Calculated properties

* molybdenum ditelluride (MoTe2) (P31m): r²SCAN+rVV10 mean atomic volume 26.0 A^3/atom; vs measured: MoTe2 (P63/mmc): volume = 24.96 Å³/atom (diffraction)
* PbThF6 (P-6): r²SCAN with spin-orbit coupling r²SCAN spin-splitting energy ΔE at the VBM 0.000 meV, Rashba spin-orbit coupling strength at the top of the valence band in r2SCAN 0.00 eV Å, r²SCAN spin-splitting energy ΔE at the CBM 326 meV, r2SCAN VBM valley splitting 0.000 meV
* BaSnSb2 (I-42d): DFT (PBE) magnetization M 0.00 Bohr magnetons per atom
* Cs2BaGe4 (I-42m): r2SCAN meta-GGA volumetric mass density 4.11 g/cm³, energy above the lowest-energy combination of other phases 239 meV per atom, E_coh 2.92 eV per atom
* CuAu-I ordered InGaAs2 (P-4m2): r2SCAN meta-GGA formation enthalpy -0.40 eV per atom
* Ba4TiP4 (P-43n): r2SCAN meta-GGA (remark: without LO-TO splitting) top zone-centre optical mode 384 1/cm
* HgCdSe2 (C2/c): r²SCAN+rVV10 electron effective mass m* 0.32 m_e
* STO (SrTiO3) (R-3c): HSE06 hybrid DFT formation enthalpy -3.27 eV per atom; vs measured: SrTiO3 (perovskite, Pm-3m): formation enthalpy = -397 kcal/mol (298 K)
* Pb2AlBr7 (P31m): r²SCAN+rVV10 volumetric mass density 4.75 g/cm³, energy above the lowest-energy combination of other phases 63 meV per atom, E_coh 3.11 eV per atom
* MgZnTeSe (Cc): HSEsol mean atomic volume 27.1 A^3/atom
* Ba2YbReO6 (Fm-3m): r2SCAN meta-GGA formation enthalpy -2.85 eV per atom
* SbSe (P-3m1): HSE06 hybrid DFT computed bandgap 0.00 eV
* NaZn4As3 (R-3m): r²SCAN+rVV10 volumetric mass density 5.33 g/cm³, energy above the lowest-energy combination of other phases -16 meV per atom, E_coh 2.47 eV per atom
* KPbFe2O3F3 (R32): r²SCAN+U magnetization M 0.00 Bohr magnetons per atom
* perovskite lanthanum rhodate: HSE06 hybrid DFT computed E_g^dir 2.14 eV; vs measured: band gap = 1.6 eV (perovskite, approximate value)
* bismuth ferrite (BiFeO3) (Cm): r2SCAN meta-GGA mean atomic volume 13.5 A^3/atom; vs measured: BiFeO3 (R3c): volume = 12.40 Å³/atom (10 K, diffraction)